Computed values

We ran PET-OMAD-S (machine-learned potential) on V$_{5}$Pd in C2/m (biaxially strained by -1.5% in the (001) plane) and found that its volume is 13 A^3/atom.

We ran SevenNet-0 (machine-learned potential) on germanium (Ge) in R$\bar{3}$m and found that its volume is 20 A^3/atom. Measurements on Ge (Fd-3m) find a volume of 22.64 Å³/atom (298 K, diffraction).

We ran PET-MAD-S 1.6 (machine-learned potential) on Nb$_{3}$Ru$_{5}$Ni$_{4}$ in Pmmm (biaxially strained by -3% in the (100) plane) and found that its volume is 13 A^3/atom.

When Y$_{6}$NbSe$_{12}$ in R$\bar{3}$ is calculated with MACE-MPA-0 (machine-learned potential), the volume is 27 A^3/atom.